Calculated properties

Calculations on RaBa3N2F2 in Cm, no. 8 with the RPA on the bulk modulus (on r2SCAN's orbitals) yield a B_RPA of 51.3 GPa.
Calculations on Ti3InO in Pm-3m, no. 221 (double counting: fixed, bands: r2scan, kelvin: 600) with r2SCAN+DMFT at 600 K with a fixed double counting, paramagnetic yield an energy gap from paramagnetic DMFT of 0.0 eV, a DMFT mass enhancement of 1.47, a DMFT local moment m_loc on long timescales of 0.43 Bohr magnetons and an equal-time local moment from DMFT of 1.644 Bohr magnetons.
With DFT-r2SCAN, we obtain for the (010) surface of NaC6H3O4N2·2H2O in P-1 an ionization potential (IP) of 6.61 eV.
With PBEsol+DMFT at 600 K, paramagnetic, we obtain for Sr4Nb3O10 in I4/mmm, no. 139 a DMFT mass enhancement of 1.26, a Sommerfeld constant per formula unit calculated within DMFT of 15.3 mJ/(mol K²), an equal-time local moment from DMFT of 1.495 Bohr magnetons, a DMFT local moment m_loc on long timescales of 0.26 Bohr magnetons and an energy gap from paramagnetic DMFT of 0.0 eV.
With DFT-r2SCAN, we obtain for the (11-20) surface of AuSiP in R3m an ionization potential (IP) of 5.67 eV.
Calculations on the (103) surface of ScCu2 in I4/mmm with DFT-r2SCAN yield a vacuum work function of 3.87 eV.
Calculations on Sc3P2 in Pnma with DFT-r2SCAN yield an E_f of -1.43 eV/atom.
With DFT-r2SCAN, we obtain for the (311) face of ScNi4Au in F-43m, no. 216 a surface energy σ of 2.03 J/m².
With DFT-r2SCAN, we obtain for MgCd2Se3 in Imm2, no. 44 a B_0 of 51 GPa.
Calculations on chalcopyrite CdGeP2 in I-42d, no. 122 with r2SCAN+rVV10 yield a B_0 of 77 GPa.
Calculations on Fe4O5 in Cmcm, no. 63 with DFT-r2SCAN yield a mean Li half-cell voltage on discharge to 0.05 V of 1.54 V, a specific capacity for lithium down to 0.05 V of 883 mAh/g and a volume change on Li uptake down to 0.05 V of 90 %.
Calculations on Ba4FeNbO8 in P2_1/c, no. 14 with r2SCAN+U (remark: the magnetic order is undecided) yield a maximum magnetic moment on an individual atom of 3.69 Bohr magnetons, a μ_0M_s of 0.12 T and an energy of the lowest non-ferromagnetic order relative to the ferromagnetic state of 0.0 meV per magnetic atom.
With DFT-r2SCAN, we obtain for cordierite (Mg2Al4Si5O18) a magnetic moment per atom of 0.00 μ_B/atom.
With DFT-r2SCAN, we obtain for the (0001) face of Fe6CoGe in R-3m, no. 166 a surface energy σ of 2.00 J/m².
With a test of r2SCAN's magnetic order (no splitting calculated), we obtain for Co2FeO4 in Imma, no. 74 (remark: not an altermagnet) a mean altermagnetic spin-splitting energy calculated with the HSE06 hybrid functional of 0.000 eV.
Calculations on HfV2Ga4 in I4/mmm, no. 139 with PBEsol+DMFT at 600 K with a fixed double counting, paramagnetic yield an energy gap from paramagnetic DMFT of 0.0 eV, a DMFT mass enhancement of 1.27, a Sommerfeld constant per formula unit calculated within DMFT of 7.1 mJ/(mol K²), an equal-time local moment from DMFT of 1.912 Bohr magnetons and a DMFT local moment m_loc on long timescales of 0.23 Bohr magnetons. Measurements on HfV2Ga4 (I4/mmm) find a band gap of 0 eV (a metal, no gap).
With DFT-r2SCAN, we obtain for MnGa2Se4 in I-4, no. 82 a maximum magnetic moment on an individual atom of 4.30 Bohr magnetons, a μ_0M_s of 0.00 T and an energy of the lowest non-ferromagnetic order relative to the ferromagnetic state of -8 meV per magnetic atom. Experimentally, it has an ordered moment of 4.8 μB (for Mn, neutron powder diffraction at 4.2 and 3 K).
With DFT-r2SCAN, we obtain for the (131) face of TiNb2C3 in C2/c, no. 15 a vacuum work function of 3.62 eV.
With DFT-PBEsol, we obtain for ScZr2N in Cmmm an E_f of -0.99 eV/atom.
With r2SCAN+U, we obtain for Fe2SiO4 in Pnma, no. 62 a μ_0M_s of 0.00 T and an energy of the lowest non-ferromagnetic order relative to the ferromagnetic state of -15 meV per magnetic atom.
With rev-vdW-DF2, we obtain for SiSe in Pnma an E_f of -0.14 eV/atom.
With diffusion Monte Carlo on cohesion (with LDA's fixed nodes, against r2SCAN), we obtain for Ca2H3Cl in P-3m1, no. 164 a DMC correction to the cohesive energy of -0.08 eV/atom.
With DFT-r2SCAN, we obtain for LiMgAlH6 in R3, no. 146 a mean reaction energy for full H2 release of 0.63 eV per molecule and a total mass fraction releasable as H2 of 9.41 %.
Calculations on Sr2In7 in P-3m1, no. 164 with DFT-r2SCAN yield a cell volume per atom of 28.4 Å³ per atom.
With G₀W₀@r2SCAN, before the exciton, we obtain for wolframite-type MgWO4 a theoretical QP gap E_g (G₀W₀, no e–h interaction) of 5.38 eV.
Calculations on the (11-22) surface of C14 TiZn2 in P63/mmc with DFT-PBEsol yield a vacuum work function of 4.24 eV.
With DFT-r2SCAN, we obtain for Na3BeAlSi2O8 in P2_12_12, no. 18 an E_f of -2.83 eV/atom.
With DFT-r2SCAN, we obtain for rock-salt ScP a magnetic moment per atom of 0.00 μ_B/atom.
Calculations on Mg5SeS4 in C2/m with DFT-r2SCAN yield a cell volume per atom of 18.2 Å³ per atom.
With r2SCAN+U, we obtain for ZnCoFe4O8 in R3m, no. 160 a B_0 of 188 GPa.
Calculations on the (111) face of fcc YH2 with DFT-r2SCAN yield a surface energy σ of 0.83 J/m².
Calculations on ThFe4B in P6/mmm, no. 191 with r2SCAN with spin-orbit coupling in second variation yield an orbital magnetic moment of the most magnetic atom (r2SCAN) of 0.024 Bohr magnetons.